First-principles data

| compound | symmetry | system | functional | computed VBM–CBM gap [eV] | expt. |
|---|---|---|---|---|---|
| Ru<sub>2</sub>Ni<sub>2</sub>CuAl<sub>5</sub> | P2/m | +1.2% uniaxial deformation along [001] | DFT (PBEsol) | 0.00 | - |
| Ga5AlPAs5 | P3m1 | - | revPBE | 0.56 | - |
| WNb<sub>3</sub> | P2/m | - | PBE+SOC | 0.00 | - |
| CrMn<sub>2</sub>S<sub>3</sub> | C2/m | - | HSE06 hybrid DFT | 0.00 | - |
| ordered HgS<sub>0.5</sub>Te<sub>0.5</sub> | P-4m2 | +1.5% [001] uniaxial strain, lateral dimensions fixed | PBEsol0 | 0.57 | - |
| LaFeSi | P4/nmm | -3% uniaxial deformation along [001] | DFT (PBEsol) | 0.00 | - |
| B2 CoTi | Pm-3m | - | DFT (PBEsol) | 0.00 | band gap 0 eV (a metal, no gap) |
| Al4SeS3 | Pm | - | GW (G0W0 from PBE) | 2.78 | - |
| CoPdCu | P-3m1 | +1.5% (0001) biaxial strain | WC | 0.00 | - |
| Zn<sub>2</sub>Al<sub>2</sub>O<sub>5</sub> | P6<sub>3</sub>/mmc | at 12 gigapascals | DFT (PBE) | 2.44 | - |
| PbCdTe<sub>2</sub> | P4/mmm | at 1.5 gigapascals | DFT (PBE) | 0.00 | - |
| cubic scandium nitride | - | +1% uniaxial deformation along [001] | DFT (PBE) | 0.00 | unstrained ScN (Fm-3m): band gap 0.9 eV |
| w-boron arsenide | - | - | GW (G0W0 from LDA) | 1.76 | BAs (cubic (zinc blende), F-43m): band gap 1.82 eV (single crystal, 300 K, UV-visible absorption) |
| ordered AlSb<sub>0.25</sub>As<sub>0.75</sub> | P-43m | - | GW (G0W0 from PBE) | 1.26 | - |
| ordered V<sub>3</sub>Ge<sub>0.5</sub>Si<sub>0.5</sub> | Pm-3 | +2.4% uniaxial deformation along [001] | DFT (PBE) | 0.00 | - |
| cubic vanadium carbide | - | -2% (001) biaxial strain | r2SCAN meta-GGA | 0.00 | unstrained VC (NaCl type, Fm-3m): band gap 0 eV (a metal, no gap) |